DFT results

| Formula | Space group | System | experimental value | Method | Remark | Result |
|---|---|---|---|---|---|---|
| WC-type niobium(III) nitride | - | biaxially strained by +1% in the (0001) plane | - | LDA | - | lowest q = 0 optical phonon frequency ν<sub>opt</sub> (minus sign if imaginary) 522.3 cm⁻¹ |
| Mn3Fe3Ge2 | P-6m2 | -4.5% uniaxial strain along [0001] | - | PBEsol | - | calculated E<sub>gap</sub> 0.00 eV |
| corundum-type diindium trioxide | - | uniaxial strain ∥ [0001]: +3% | unstrained In2O3 (Ia-3): electron mass = 0.3 m_e (crystalline) | PBE | - | electron effective mass 0.15 m_e |
| MgCu2HfO4 | P-6m2 | - | - | PBE | - | enthalpy of formation -1.73 eV per atom |
| Mg3Cu2O5 | Immm | - | - | MACE-MPA-0 (machine-learned potential) | without LO-TO splitting | ω<sub>max</sub>(Γ) 472 cm⁻¹ |
| NiPd3Ge4 | Pm | - | - | PBE | - | enthalpy of formation -0.37 eV per atom |
| MoCrS<sub>2</sub>Se<sub>2</sub> | P3m1, No. 156 | biaxially strained by +1.2% in the (0001) plane | - | rev-vdW-DF2 | - | unit-cell edge length a 3.221 Å; cell parameter along the c axis 12.46 Å; mass per unit volume 5.485 g cm⁻³; mean NN distance 2.407 Å; minimum distance from Mo to its nearest neighbors 2.411 Å; longest Mo–X distance (X = first-shell neighbor) 2.532 Å |
| Ca<sub>3</sub>Mg<sub>2</sub> | P4/mbm, No. 127 | - | - | SevenNet-l3i5 (machine-learned potential) | doubtful: it relaxed to a cell whose proportions differ from the given one's by over 8% | VRH shear modulus G 9.89 GPa; Young's modulus (Voigt–Reuss–Hill average) 26.25 GPa; elastic tensor component C<sub>11</sub> 37.43 GPa; elastic tensor component C<sub>12</sub> 19.45 GPa; elastic tensor component C<sub>13</sub> 21.59 GPa; elastic tensor component C<sub>33</sub> 28.91 GPa |
| Ti<sub>3</sub>IrSi<sub>4</sub> | Pm, No. 6 | - | - | MACE-MPA-0 (machine-learned potential) | - | enthalpy of formation -0.63 eV per atom |
| AuAg | R-3m, No. 166 | CuPt-type input structure | - | EAM (force field) | - | V/N 16.8 A^3/atom |
| RuCu | C2/m, No. 12 | - | - | PBEsol | - | DOS near E<sub>F</sub> (about ±0.2 eV) 0.801 states/eV per atom; Fermi velocity averaged over the Fermi surface 3.403 10⁵ m/s |
| chromic fluoride | R-3c, No. 167 | biaxially strained by +3.6% in the (0001) plane | - | PBEsol | - | out-of-plane strain ε<sub>⊥</sub> for the (0001) orientation -2.212 % |
| L12 ScGa<sub>3</sub> | Pm-3m, No. 221 | - | - | optB86b-vdW | - | longitudinal sound velocity v<sub>l</sub> (polycrystalline) 4.573 km/s; polycrystalline transverse sound velocity 2.517 km/s; elastic-constant Debye temperature T<sub>D</sub> 324.7 K |
| LiPd | P-6m2 | - | a = 2.767, c = 4.131 Å (diffraction) | PBEsol | doubtful | cell parameter along the c axis 4.143 Å |
| cubic perovskite caesium lead triiodide | - | - | CsPbI3 (Pnma): volume = 44.51 Å³/atom (295 K, diffraction) | PBE | - | V/N 52.6 A^3/atom |
| AgWP<sub>2</sub>Se<sub>6</sub> | C2, No. 5 | - | - | rev-vdW-DF2 | - | calculated E<sub>gap</sub> 0.00 eV |
| cubic barium metatitanate | - | uniaxial strain ∥ [001]: +3% | unstrained BaTiO3 (Pm-3m): volume = 12.87 Å³/atom (diffraction) | PBE | - | V/N 13.4 A^3/atom |
| wurtzite zinc monosulfide | - | - | shear modulus = 33.3 GPa (single crystal), Young's modulus = 87.3 GPa (single crystal), C11 = 122 GPa (single crystal, ultrasonic), C12 = 66.3 GPa, C13 = 50.9 GPa | PBE | - | VRH shear modulus G 32.54 GPa; Young's modulus (Voigt–Reuss–Hill average) 84.16 GPa; elastic tensor component C<sub>11</sub> 115.3 GPa; elastic tensor component C<sub>12</sub> 51.56 GPa; elastic tensor component C<sub>13</sub> 36.53 GPa |
| WMo2ReS8 | Pmm2 | +1.5% uniaxial strain along [001] | - | PBE+D3(BJ) | - | V/N 17.4 A^3/atom |
| SbTaO<sub>4</sub> | Cmmm, No. 65 | - | SbTaO4 (phase not stated): band gap = 3.7 eV (powder) | PBEsol | - | calculated E<sub>gap</sub> 0.89 eV |
| YAl<sub>2</sub>InN<sub>4</sub> | P2/m, No. 10 | - | - | PBEsol | - | V/N 10.8 A^3/atom |
| InGaS<sub>3</sub> | R32, No. 155 | biaxially strained by +1.6% in the (0001) plane | - | PBEsol | - | out-of-plane strain ε<sub>⊥</sub> for the (0001) orientation -1.304 % |
| Fe<sub>6</sub>Co<sub>2</sub>PtNi<sub>3</sub> | Pm, No. 6 | - | - | SevenNet-0 (machine-learned potential) | - | compression modulus 173 GPa |
| SrCaRu<sub>2</sub>O<sub>6</sub> | I-42m, No. 121 | biaxially strained by -0.8% in the (001) plane | - | PBEsol | - | V/N 11.4 A^3/atom |